Calculated properties

PBE+D3(BJ) run on rhombohedral antimony(III) iodide (R3̄), under 8 GPa finished: min. optical phonon freq. at Γ (imag. as negative) = 47.15 1/cm, direction-averaged optical dielectric constant = 12.66, direction-averaged n(0) = 3.559; vs lab value: SbI3 (R-3) at ambient pressure: electronic permittivity = 4.4 (along c), refractive index = 2.78 (at 589 nm, 298 K)